Simulation summary

crystal; symmetry; system; theory; remark; result; measured
BaCaF4; R-3m; (11-20) surface, 8.4 Å film; GGA-PBE; -; E_vac − E_VBM 6.46 eV; -
monoclinic In₂GaPAs₂; Cm, #8; V_{As} (q = 0) center (next to 1 Ga and 3 In), 36 atoms per supercell; GGA-PBEsol; -; "computed largest Eg near the Fermi energy 0.252 eV; computed energy gap between occupied and unoccupied states 0.000 eV"; -
InGa2P3; Imm2; (010) surface, 17.7 Å film; r²SCAN; doubtful: it includes the strain energy of another functional's geometry; surface energy σ 0.86 J/m2; -
rhombohedral GaVC₂; R3m, #160; -; GGA-PBEsol; -; computed minimum direct energy gap 1.384 eV; -
trigonal WSSe; P3m1, #156; -; GFN1-xTB (tight binding); -; "computed largest Eg near the Fermi energy 1.276 eV; computed energy gap between occupied and unoccupied states 1.276 eV"; WSSe (P3m1): optical gap = 1.89 eV (film, 1 layer, 4 K, reflectance contrast and photoluminescence)
orthorhombic GaAl₂PAs₂(010) surface; Imm2, #44; 18.0-Å-thick slab; PBE+SOC; -; E_vac − E_VBM 5.23 eV; -
HfSnS2Se2; Pm; sheet, 1 layer; RPBE; doubtful: it includes the strain energy of another functional's geometry; enthalpy of formation -0.82 eV atom⁻¹; -
GaAl3N4; P3m1; -; PET-MAD-S 1.6+D3(BJ) (machine-learned potential); -; mean atomic volume 10.6 Å³ per atom; -
monoclinic HfTiV₂O₈; Cm, #8; -; GGA-PBEsol; -; mean V–neighbor distance (5 nearest neighbors) 1.902 Å; -
MgZnSn2O6; R3; -; LDA; -; "computed largest Eg near the Fermi energy 1.602 eV; computed energy gap between occupied and unoccupied states 1.602 eV"; -
BN; P-6m2; sheet, 5 layers; LDA; -; electron affinity 1.81 eV; BN (cubic, F-43m): electron affinity = -0.3 eV
antifluorite Li₂O(111) surface; -; 15.9-Å-thick slab; GGA-PBEsol; -; surface energy σ 0.61 J/m2; -
ordered Hf₀.₂₅Ti₀.₇₅; -; (0001) surface slab, roughly 9 Å in thickness, outermost Hf sites occupied by In; r²SCAN; doubtful; workfunction 4.40 eV; -
rhombohedral ScInAl₂N₄; R3̄m, #166; -; PET-MAD-S 1.6+D3(BJ) (machine-learned potential); -; "second-order elastic constant C44 146.0 GPa; Voigt-Reuss-Hill Poisson ratio ν_VRH 0.222; polycrystalline longitudinal sound velocity 8.872 km s⁻¹; transverse elastic wave velocity in the polycrystal 5.304 km s⁻¹; Debye temperature from elastic constants 812.3 K"; -
orthorhombic CdHg₂Te₃; Imm2, #44; -; GGA-PBEsol; -; "lattice parameter a 4.611 Å; b lattice parameter 13.81 Å; unit-cell edge length c 6.498 Å; mass per unit volume 7.195 g/cm³; average nearest-neighbor distance ⟨dNN⟩ 2.816 Å; shortest interatomic distance d_min 2.813 Å"; -
NbPt2Si3; Pmc21; Ti substituting for Nb, 1 in 4; r²SCAN; -; energy of substitution 0.17 eV; -
tetragonal Ti₂RuAl(110) surface; P4/mmm, #123; 8.8-Å-thick slab; SCAN; -; density of states within about 0.2 eV of the Fermi energy 0.752 states/eV per atom; -
Heusler FeCo2In; Fm-3m; (110) surface, 8.3 Å film; GGA-PBEsol; -; "average nearest-neighbor distance ⟨dNN⟩ 2.435 Å; vertical distance between the film's topmost and bottommost nuclei 7.077 Å; shortest interatomic distance d_min 2.364 Å"; -
LaIrP; I41md; -; GGA-PBEsol; -; mean atomic volume 20.1 Å³ per atom; -
monoclinic Ag₂CO₃(001) surface; P2₁/m, #11; 15.0-Å-thick slab; LAK; -; computed band-gap energy 1.17 eV; bulk Ag2CO3 (monoclinic, P21/m): band gap = 2.36 eV (powder, UV-vis diffuse reflectance)
orthorhombic InGaAl₄P₆; C222, #21; -; PET-OMAD-S (machine-learned potential); -; mean atomic volume 21.1 Å³ per atom; -
V₂O₅; -; (010) surface slab, with a thickness of about 12 Å; GGA-PBEsol; -; computed minimum direct energy gap 1.688 eV; -
CdI2-type HfS₂; -; isolated sheet, number of layers: 2; HSE06@PBE; -; E_vac − E_VBM 6.87 eV; -
monoclinic Hf₄Zr₃ScSi₄Ge₄; Cm, #8; -; SevenNet-l3i5 (machine-learned potential); -; "modulus of rigidity (Hill average) 55.52 GPa; VRH Young's modulus 145.8 GPa; highest Γ-point phonon frequency of the simulation cell 367.4 1/cm; mixing enthalpy with respect to Pmn21 HfZrSiGe and Pmn21 HfScSiGe -0.700 meV atom⁻¹"; -
zincblende GaAs(110) surface; F4̄3m, #216; 12.1-Å-thick slab; vdW-DF-C09; -; surface energy σ 0.81 J/m2; surface energy = 0.86 J/m² (zinc-blende, (110) face)
α-CaF₂; -; Fᵢ (q = 0) center, 24-atom supercell, Ca-rich conditions; LDA; -; E_form 7.21 eV; -
InGaS2; R3m; sheet, 4 layers; PET-MAD-S 1.6+D3(BJ) (machine-learned potential); -; energy of cleavage 0.33 J/m2; -
monoclinic Cd₃ZnS₂Se₂(010) surface; Cm, #8; 10.4-Å-thick slab; GGA-PBE; -; E_vac − E_VBM 5.79 eV; -
B1 YBi(110) surface; -; 8.8-Å-thick slab; LDA; -; computed band-gap energy 0.00 eV; bulk YBi (Fm-3m): band gap = 0 eV (metallic, no gap)
Ta2Si; I4/mcm; (101) surface, 9.8 Å film; GGA-PBE; -; surface energy σ 2.59 J/m2; -
trigonal ordered Sn₀.₅Ge₀.₂₅Si₀.₂₅; P3m1, #156; -; GGA-PBEsol; -; compression modulus 52 GPa; -
rhombohedral ZnSnN₂; R3m, #160; -; r²SCAN; -; "lattice parameter a 3.391 Å; unit-cell edge length c 16.43 Å"; -